DFT results

r2SCAN+U run on Mg3CoO4 in Pm-3m finished: calculated smallest valence-to-conduction band separation at the same k-point = 3.33 eV
DFT-HSE06 run on Sn2GeF6 in P-1 finished: calculated smallest valence-to-conduction band separation at the same k-point = 4.38 eV, calculated band-gap energy (incl. SOC) = 4.32 eV
DFT-HSE06 run on RaGeSi5N8 in Cm finished: calculated smallest valence-to-conduction band separation at the same k-point = 4.92 eV, calculated band-gap energy (incl. SOC) = 4.68 eV, volumetric mass density = 4.93 g/cc, formation energy with respect to competing phases = 19 meV per atom
DFT-HSE06 run on GaCr2RhO6 in R3 finished: calculated smallest valence-to-conduction band separation at the same k-point = 3.81 eV, volumetric mass density = 6.29 g/cc, formation energy with respect to competing phases = 28 meV per atom
DFT-HSE06 run on ZrOSe in P2_13 finished: calculated smallest valence-to-conduction band separation at the same k-point = 3.60 eV, calculated band-gap energy (incl. SOC) = 2.78 eV
DFT-HSE06 run on Be5TiN4 in Pnnm finished: calculated smallest valence-to-conduction band separation at the same k-point = 1.75 eV
DFT-HSE06 run on Ca2AlTaO6 in R3 finished: calculated smallest valence-to-conduction band separation at the same k-point = 6.20 eV, calculated band-gap energy (incl. SOC) = 6.10 eV
DFT-HSE06 run on K2Cu2Pt3S8 in C2/m finished: calculated smallest valence-to-conduction band separation at the same k-point = 1.71 eV, calculated band-gap energy (incl. SOC) = 1.25 eV
DFT-HSE06 run on HgCdSi2As4 in Pc finished: calculated smallest valence-to-conduction band separation at the same k-point = 1.09 eV
DFT-HSE06 run on Ga2TaSbO8 in C2/c finished: calculated smallest valence-to-conduction band separation at the same k-point = 4.81 eV, calculated band-gap energy (incl. SOC) = 4.81 eV
DFT-HSE06 run on Cs8K4La4H3F21 in P-1 finished: calculated smallest valence-to-conduction band separation at the same k-point = 4.33 eV, calculated band-gap energy (incl. SOC) = 4.28 eV
DFT-HSE06 run on Cd2OsO6 in P4_2/mnm finished: calculated smallest valence-to-conduction band separation at the same k-point = 1.44 eV
DFT-HSE06 run on MgCd2O3 in C2/m finished: calculated smallest valence-to-conduction band separation at the same k-point = 2.06 eV, calculated band-gap energy (incl. SOC) = 1.84 eV
DFT-HSE06 run on Sm3Sc(HO2)(SeO4)4(OH)3·4H2O in P1 (remark: 4f levels left out) finished: calculated smallest valence-to-conduction band separation at the same k-point = 4.75 eV, calculated band-gap energy (incl. SOC) = 4.69 eV
DFT-HSE06 run on Li4Ca2Cu6As4S13 in I-42m finished: calculated smallest valence-to-conduction band separation at the same k-point = 2.61 eV, volumetric mass density = 3.19 g/cc, formation energy with respect to competing phases = 43 meV per atom
DFT-HSE06 run on Sr2ZnO3 in Pnma finished: calculated smallest valence-to-conduction band separation at the same k-point = 4.05 eV
DFT-HSE06 run on Na2ZnGeO4 in Pc finished: calculated smallest valence-to-conduction band separation at the same k-point = 4.62 eV, calculated band-gap energy (incl. SOC) = 4.53 eV, volumetric mass density = 3.84 g/cc, formation energy with respect to competing phases = -25 meV per atom
DFT-HSE06 run on Lu2Si2O7 in Fd-3m finished: calculated smallest valence-to-conduction band separation at the same k-point = 7.16 eV [measured: Lu2Si2O7 (C2/m): optical gap = 7.15 eV (10 K, exciton peak in synchrotron VUV luminescence excitation)]
DFT-HSE06 run on NaCaSb in P-62m finished: calculated smallest valence-to-conduction band separation at the same k-point = 1.51 eV, calculated band-gap energy (incl. SOC) = 1.37 eV
DFT-HSE06 run on Ba2BiInS5 in Cmc2_1 finished: calculated smallest valence-to-conduction band separation at the same k-point = 2.76 eV, calculated band-gap energy (incl. SOC) = 2.05 eV [measured: band gap = 1.55 eV (UV-vis-NIR optical absorption)]
DFT-HSE06 run on Cs2TeO4 in Pnma finished: calculated smallest valence-to-conduction band separation at the same k-point = 4.98 eV, calculated band-gap energy (incl. SOC) = 4.99 eV
DFT-HSE06 run on Cd2RuCl6 in R-3 finished: calculated smallest valence-to-conduction band separation at the same k-point = 3.33 eV
DFT-HSE06 run on Ga4AlN5 in I-4m2 finished: calculated smallest valence-to-conduction band separation at the same k-point = 3.45 eV, calculated band-gap energy (incl. SOC) = 3.44 eV [measured: Al0.2Ga0.8N (alloy, P63mc): band gap = 3.81 eV (film, photoluminescence peak), optical gap = 3.88 eV (film, n-type, on sapphire, from transmission cut-off near 320 nm, nominal composition, optical transmission)]
DFT-HSE06 run on Cd2Ta2O7 in Fd-3m finished: calculated smallest valence-to-conduction band separation at the same k-point = 4.11 eV, calculated band-gap energy (incl. SOC) = 3.64 eV, volumetric mass density = 8.27 g/cc, formation energy with respect to competing phases = -24 meV per atom [measured: band gap = 3.35 eV]